Simulation summary

With PBE+D3, we obtain for La2LuAlO6 (space group #12) (under uniaxial strain of +1.6% in the [001] direction, other dimensions fixed) a calculated smallest direct gap of 3.789 eV. Calculations on ordered Na0.25Li1.75O (space group #215) (under +1.5% shear between [110] and [001]) with HSE06@PBE yield a calculated smallest direct gap of 6.043 eV. Calculations on θ-Al2O3 (space group C2/m) with HSEsol yield a calculated smallest direct gap of 6.485 eV. In experiments on Al2O3 (α, R-3c), the band gap is 8.7 eV (single crystal). With PBEsol, we obtain for BaTe3 (space group #113) (under uniaxial strain of +2.4% in the [100] direction, other dimensions fixed) a calculated smallest direct gap of 0.793 eV. With r2SCAN0, we obtain for rock-salt MgS (at p = 2.5 GPa) a calculated smallest direct gap of 6.277 eV. With r²SCAN, we obtain for ordered Ba0.5Sr0.5TiO3 (space group #123) a calculated smallest direct gap of 2.428 eV. Experiment gives Ba0.5Sr0.5TiO3 (alloy, Pm-3m) a smallest direct gap of 3.96 eV (film, optical transmittance). With HSE06, we obtain for Ge2SbInS5 (space group P3m1) (remark: doubtful: the gap is so narrow that the bands may be crossed or inverted) a calculated smallest direct gap of 0.139 eV. Calculations on ordered Ge0.75Si0.25O2 (space group #12) with HSE06@PBE yield a calculated smallest direct gap of 4.151 eV. With HSE06, we obtain for an ultrathin sheet of ordered In0.5Ga0.5S a calculated smallest direct gap of 3.197 eV. Calculations on KSbS2 (space group R-3m) with HSE06@PBE yield a calculated smallest direct gap of 2.014 eV. Experimentally, KSbS2 (C2/c) has a band gap of 1.67 eV (polycrystal, 300 K, database entry flagged as not calculated). Calculations on fluorite-type SiO2 (space group Fm-3m) with HSE06 yield a calculated smallest direct gap of 3.589 eV. In experiments on SiO2 (P42/mnm), the optical gap is 8.75 eV (single crystal, 290 K, optical absorption threshold). Calculations on YScInN3 (space group #156) ((0001) plane strained biaxially by +3%) with GW (G0W0@PBE) yield a calculated smallest direct gap of 2.559 eV. With HSE06, we obtain for ordered In0.5Ga0.5Se0.75Te0.25 (space group #156) a calculated smallest direct gap of 0.786 eV. Calculations on LuTaO4 (space group #115) with GW (G0W0@PBE) (remark: doubtful) yield a calculated smallest direct gap of 2.422 eV. Calculations on zinc-blende InP (space group F-43m) (+2% uniaxial strain along [111]) with WC yield a calculated smallest direct gap of 0.405 eV. Experiment gives unstrained InP (zincblende, F-43m) a band gap of 1.42 eV (0 K). With WC, we obtain for ordered AgGa0.5Al0.5S2 (space group #82) ((001) plane strained biaxially by +0.8%) a calculated smallest direct gap of 1.479 eV.